Benchmark for YbBiGeO5 (Pbca)

Volume. Calculations give 13.79 Å³/atom with r2SCAN. Experiment gives 13.94 Å³/atom (295 K, diffraction).